- rhombohedral CdHg₂Zn₂S₅ (space group R3m): PBEsol bulk modulus K 65 GPa
- kotulskite (PdTe) (space group P63/mmc): r2SCAN average volume per atom 21.7 Å³ per atom [lab value: volume 21.17 Å³/atom (diffraction)]
- tetragonal Sr₂CoO₂Br₂ (space group I4/mmm): BEEF-vdW average DOS within approximately ±0.4 eV of the Fermi level 0.324 states/eV per atom, spin polarisation near the Fermi level -73.77 %, largest single-site spin moment (m_max) 2.185 μ_B
- RbK2TlCl4 (space group P2/m), Se substituting for Cl (next to 3 K, 1 Rb and 2 Tl), 1 in 16: PBEsol total magnetic moment per cell 1 μ_B, largest single-site spin moment (m_max) 0.431 μ_B
- hexagonal ReO₃ (space group P6/mmm): MACE-MPA-0 (machine-learned potential) average volume per atom 10.7 Å³ per atom [lab value: ReO3 (Pm-3m): volume 13.02 Å³/atom (diffraction)]
- tetragonal Pd₅Ag₄ (space group I4/mmm): PBEsol average volume per atom 15.4 Å³ per atom
- Ba3NiO4 (space group R-3c), Na substituting for Ba, 1 in 12: r2SCAN+rVV10 total magnetic moment per cell 9 μ_B, largest single-site spin moment (m_max) 1.544 μ_B
- tetragonal SrCoNiP₂ (space group I-4m2): HSEsol calculated band gap Eg 0.00 eV
- Cs2IrCl4Br2 (space group I4/mmm): PBEsol aggregate shear-wave velocity VS 1.133 km/s, θD from elastic constants 120.8 K
- tetragonal Sc₂RhIn₈ (space group P4/mmm), neutral In vacancy (site 3 of 3), 33-atom supercell, referenced to the pure elements: PBEsol defect formation enthalpy ΔHf 1.27 eV
- tetragonal NiGe (space group P4/nmm), (001) surface plane, d_slab = 4.8 Å: r2SCAN (remark: doubtful: the k-mesh, or the interpolation on it, may be too coarse) electron work function 4.66 eV
- orthorhombic V₂Cr₂GaSe₈ (space group Imm2), (110) surface plane, d_slab = 10.1 Å: PBEsol average DOS within approximately ±0.2 eV of the Fermi level 0.423 states/eV per atom, spin polarisation near the Fermi level -27.67 %, largest single-site spin moment (m_max) 2.359 μ_B
- V8Pt (space group I4/mmm): PET-OMat-S (machine-learned potential) elastic constant C44 51.20 GPa, νH 0.366, polycrystalline longitudinal sound velocity 5.698 km/s, aggregate shear-wave velocity VS 2.622 km/s, θD from elastic constants 368.4 K
- orthorhombic LiCe₂O₃H (space group Immm), (100) surface plane, d_slab = 6.9 Å: HSE06 largest single-site spin moment (m_max) 0.864 μ_B
- HfZrMoIr (space group F-43m), (110) surface, 9.2 Å film: HSE06 (remark: doubtful: it includes the strain energy of another functional's geometry) surface energy 2.53 J m⁻²
- monoclinic CaZn₃Ge₂ (space group C2/m), (100) surface plane, d_slab = 21.5 Å: r2SCAN+rVV10 surface energy 1.09 J m⁻²
- tetragonal Li₂BaSiTe₄ (space group I-42m), (100) surface plane, d_slab = 3.7 Å: HSE06 CBM depth below vacuum 3.40 eV
- La3Ag2Zn (space group P4/mmm), (101) surface, 10.6 Å film: r2SCAN electron work function 2.95 eV
- tetragonal Mg₂Pt₅AsP (space group P4mm): LDA average DOS within approximately ±0.4 eV of the Fermi level 0.306 states/eV per atom
- orthorhombic CaYPt₂ (space group Amm2): HSE12s calculated band gap Eg 0.00 eV
- delafossite CuGaO₂ (space group R-3m), Mn substitutional on Cu, 14.3% Mn-doped: r2SCAN a 2.968 Å, cell length c 17.27 Å, avg. dopant–NN distance (2 neighbors) 1.904 Å, volumetric strain based on volume per atom 0.884 %
- monoclinic HfZrAl₃ (space group C2): vdW-DF2 calculated band gap Eg 0.00 eV
- cinnabar-type CdTe (space group P3₁21), Ca substitutional on Cd, 16.7% Ca-doped: r2SCAN a 4.530 Å, cell length c 10.64 Å, avg. dopant–NN distance (4 neighbors) 3.178 Å, volumetric strain based on volume per atom 0.825 %
- tetragonal MgCu₂O₄ (space group I4₁/amd), neutral H interstitial, 28-atom supercell: N12 (remark: doubtful: the moment doesn't fit the electron count, so bands are partly filled on this k-mesh) total magnetic moment per cell 0.556 μ_B, largest single-site spin moment (m_max) 0.155 μ_B